Simulation summary

[vdW-DF3-opt1] Cu₂Si (Fm-3m): volume = 14 Å³ per atom
[r2SCAN+SOC] SrPtTe (I4₁md): formation energy = -1.2 eV per atom
[r2SCAN] Bi2Te2O7 (C2/m): shortest distance from Te to its first shell of neighbours = 1.897 Å, longest distance from Te to its first shell of neighbours = 2.219 Å
[DD-r2SCANH] Li₂PbGeS₄ (I-42m), +1.2% uniaxial strain along [001]: calculated smallest direct gap = 3.452 eV
[r2SCAN] TiSiC2 (Cm): volume = 12 Å³ per atom
[HSE03] ZrNi₂Cd₃ (P6/mmm): density of states within about 0.2 eV of the Fermi level = 0.614 states/eV per atom
[GLLB-SC] Pb2CaS3 (P-3m1): calculated smallest direct gap = 2.224 eV
[HSE06] Ge₄RuP₄ (P1), -1.5% biaxial strain in the (001) plane: volume = 18 Å³ per atom
[HSE06] HfCoCuAl (Pmm2) (remark: doubtful: it includes the strain energy of another functional's geometry): formation energy = 0.1 eV per atom
[PET-OMAD-S (machine-learned potential)] BaPbC4N4S4 (C2): bulk modulus = 22 GPa
[MACE-MPA-0 (machine-learned potential)] Ni3Al2Sn (P-3m1): shear modulus (Hill average) = 31.80 GPa, Young's modulus (Hill average) = 88.91 GPa, elastic constant C11 = 233.0 GPa, elastic constant C12 = 117.2 GPa, elastic constant C13 = 113.7 GPa, elastic constant C33 = 171.1 GPa
[HISS] Mo3SiGe5 (C2): energy of mixing from MoSi2 and MoGe2 in the P6222 structure = 14.48 meV/atom
[PBEsol] ilmenite LiNbO₃ (remark: without LO-TO splitting): highest zone-center phonon = 774 cm⁻¹; vs observed: highest zone-centre phonon = 738 cm⁻¹ (powder, Raman scattering)
[r2SCAN] Li₅NBr₂ (Immm): calculated band gap = 2.7 eV
[r2SCAN+rVV10] GeSiC (P3m1), at 1.5 GPa: density of states within about 0.2 eV of the Fermi level = 0.174 states/eV per atom
[WC] BaAlCu₂ (R3m): formation energy = -0.1 eV per atom